Calculated properties

When Mo₄CrMn₃ in P4/mmm, #123 is calculated with r²SCAN (remark: doubtful), the density of states within about 0.2 eV of the Fermi level is 0.906 states/eV per atom, the spin polarisation near the Fermi level is 41.61 % and the largest spin moment on one atom is 2.814 μB.

When V₂TiSi₂C₅ in P3m1, #156 (+1% biaxial strain in the (0001) plane, other dimensions held) is calculated with mBEEF (remark: doubtful: the average over energy may be far from the value at the Fermi level itself, and can even change the other way), the density of states within about 0.2 eV of the Fermi level is 0.392 states/eV per atom.

When ordered NdIn₀.₅Ga₀.₅ in P4/mmm, #123 is calculated with PBEsol+SOC (remark: doubtful), the density of states within about 0.2 eV of the Fermi level is 2.769 states/eV per atom.

When Ni3AgCu2Sn2 in R3m is calculated with r²SCAN, the density of states within about 0.2 eV of the Fermi level is 0.453 states/eV per atom.

As measured, CdSe (P63mc) has a shear modulus of 15.3 GPa, a Young's modulus of 42.17 GPa (polycrystal, 295 K, from pulse-echo speeds of sound), a Poisson's ratio of 0.37 and a longitudinal speed of sound of 3.57 km/s (single crystal, low temperature, resonant Brillouin scattering). When CdSe in Fm-3m is calculated with LDA, the density of states within about 0.2 eV of the Fermi level is 0.349 states/eV per atom, the mean Fermi velocity is 4.209 10⁵ m/s, the shear modulus (Hill average) is 36.22 GPa, the Young's modulus (Hill average) is 94.48 GPa, the Poisson's ratio (Hill average) is 0.304 and the longitudinal speed of sound in a polycrystal is 4.216 km/s.

When AgGe2As3 in Imm2 is calculated with LDA, the density of states within about 0.2 eV of the Fermi level is 0.168 states/eV per atom.

When BaNbAs₂ in R3̄m, #166 (on the lattice of BaNbP2) is calculated with optB88-vdW, the density of states within about 0.2 eV of the Fermi level is 0.613 states/eV per atom and the mean Fermi velocity is 3.720 10⁵ m/s.

When TaNi₄Al₅ in P4/mmm, #123 (+0.5% biaxial strain in the (001) plane) is calculated with HSE, the density of states within about 0.2 eV of the Fermi level is 0.232 states/eV per atom.

We ran r2SCAN+rVV10 on AgCu in R3̄m, #166 and found that its density of states within about 0.2 eV of the Fermi level is 0.273 states/eV per atom and its mean Fermi velocity is 12.80 10⁵ m/s.

When PtZrVTe6 in Cm is calculated with BEEF-vdW, the density of states within about 0.2 eV of the Fermi level is 0.501 states/eV per atom, the spin polarisation near the Fermi level is 50.90 % and the largest spin moment on one atom is 1.562 μB.

We ran r2SCAN+SOC on Nb4Mo3Ni2 in P-3m1 (-2.25% uniaxial strain along [1-100], other dimensions held) and found that its density of states within about 0.2 eV of the Fermi level is 1.004 states/eV per atom.

We ran r²SCAN on La₂Au₃Al₄Ge in P4̄m2, #115 (-1% uniaxial strain along [100]) and found that its density of states within about 0.2 eV of the Fermi level is 0.359 states/eV per atom, its energy relative to the unstrained cell is 0.583 meV/atom and its uniaxial stress, positive in tension is -1.025 GPa.

When La₃Ru₂Si₃ in C2/m, #12 (on the lattice of La3Ru2Ge3) is calculated with r²SCAN, the density of states within about 0.2 eV of the Fermi level is 0.373 states/eV per atom.

When Heusler TiRu₂Al is calculated with HSE, the density of states within about 0.2 eV of the Fermi level is 0.684 states/eV per atom, the mean Fermi velocity is 4.106 10⁵ m/s, the shear modulus (Hill average) is 103.2 GPa, the Young's modulus (Hill average) is 270.1 GPa, the elastic constant C11 is 388.1 GPa and the elastic constant C12 is 158.7 GPa.

When CaNiN in P4/mmm, #123 (+0.8% uniaxial strain along [001]) is calculated with r²SCAN, the density of states within about 0.2 eV of the Fermi level is 0.498 states/eV per atom, the mean Fermi velocity is 4.608 10⁵ m/s, the energy relative to the unstrained cell is 1.416 meV/atom and the uniaxial stress, positive in tension is 3.840 GPa.

We ran WC on Hf2MoCd in P4/mmm (on the lattice of Hf2MoIn) and found that its density of states within about 0.2 eV of the Fermi level is 0.777 states/eV per atom and its mean Fermi velocity is 3.685 10⁵ m/s.